Calculated properties

zinc blende indium antimonide, under biaxial strain of +1% in the (111) plane
functional: PBE
atomic volume: 37.0 Å3/atom
measured: unstrained InSb (F-43m): volume 34.12 Å³/atom (diffraction)

N3Sc2Y (space group C2/m), under biaxial strain of +0.5% in the (100) plane
functional: PET-OMat-S (machine-learned potential)
atomic volume: 12.7 Å3/atom

simple cubic antimony
functional: PBEsol
atomic volume: 28.7 Å3/atom
measured: volume 31.55 Å³/atom (diffraction)

N2TaTi (space group Imm2)
functional: SCAN
atomic volume: 10.2 Å3/atom